First-principles data

compound	space group	case	expt.	functional	result
SeO2	Pmc21	+2% uniaxial strain along [010]	-	DD-r²SCANH	calculated lowest direct bandgap 6.706 eV
SnZn2SiO6	R3, No. 146	ε_biax = +2.4% in the (11-20) plane	-	hybrid DFT (HSE06)	calculated lowest direct bandgap 3.640 eV
Cd2Cu2Ba2S5	C2/m, No. 12	uniaxial strain ε = +2% along [001]	unstrained Cd2Cu2Ba2S5 (C2/m): band gap 2.21 eV (UV-vis diffuse reflectance)	hybrid DFT (HSE06)	calculated lowest direct bandgap 2.190 eV
Ba2NF	R-3m, No. 166	ε_biax = +0.8% in the (0001) plane	-	HSEsol+SOC	calculated lowest direct bandgap 1.805 eV
Mg2Hg2SSe3	P3m1	-1% biaxial strain in the (10-10) plane	-	DFT (r2SCAN)	calculated lowest direct bandgap 0.470 eV
PdTiGe	F-43m, No. 216	-	-	hybrid DFT (HSE06)	calculated lowest direct bandgap 2.043 eV; orientationally averaged effective hole mass (harmonic average) 0.708 m_0; Voigt–Reuss–Hill shear modulus 56.71 GPa; VRH-averaged elastic modulus E 151.3 GPa; elastic stiffness constant C11 195.0 GPa; elastic stiffness constant C12 130.5 GPa
Al2O3	P63/mmc, No. 194	constrained to the Ga2O3 lattice	unstrained Al2O3 (R-3c): band gap 8.8 eV	DFT (LDA)	calculated lowest direct bandgap 3.249 eV
Zn2SeTe	P3m1	at 2 GPa	ZnSe0.5Te0.5 (alloy, F-43m) at ambient pressure: band gap 2.12 eV	hybrid DFT (HSE06)	calculated lowest direct bandgap 1.530 eV
GaSc2Y3N6	P3m1, No. 156	-	-	revPBE0	calculated lowest direct bandgap 2.630 eV
Hg2Mg3Te5	R3m, No. 160	-	-	hybrid DFT (HSE06)	calculated lowest direct bandgap 1.183 eV
K2PbSTe	P21/m	+3.6% shear strain between [100] and [010]	-	LAK	calculated lowest direct bandgap 1.696 eV
monoclinic AlNbO4	C2/m	+2% biaxial strain in the (001) plane, other dimensions held	-	revPBE0	calculated lowest direct bandgap 6.097 eV
SnMgCl6	R-3, No. 148	-	-	hybrid DFT (HSE06)	calculated lowest direct bandgap 3.650 eV
Y2TeSeF2	C2/m, No. 12	ε_biax = +0.5% in the (010) plane	-	hybrid DFT (HSE06)	calculated lowest direct bandgap 1.641 eV
SrBaS2O8	R-3, No. 148	-	-	PBEsol0+SOC	calculated lowest direct bandgap 8.668 eV
chalcopyrite InCuSe2	-	uniaxial strain ε = -1.6% along [110]	unstrained InCuSe2 (chalcopyrite, I-42d): band gap 1.02 eV	hybrid DFT (HSE06)	calculated lowest direct bandgap 0.722 eV